{"formula": "Co2Na2B12O21", "sg": "C2/c", "xc": "r2SCAN+U", "cell volume per atom [Å³ per atom]": 10, "expt.": "volume 9.98 Å³/atom (295 K, diffraction)"}
{"formula": "Sn4Ni8CaSr", "sg": "I422", "xc": "DFT (r2SCAN)", "ε2^inter(3 eV)": 11, "ε2^inter(5 eV)": 7.9}
{"formula": "PtAu3Ga2", "sg": "Cmc21", "xc": "DFT (r2SCAN)", "ρλ along the worst axis [×10⁻¹⁶ Ω m²]": 18.5}
{"formula": "Na4MoO5", "sg": "I4", "xc": "DFT (r2SCAN)", "cell volume per atom [Å³ per atom]": 12, "expt.": "Na4MoO5 (P-1): volume 12.72 Å³/atom (diffraction)"}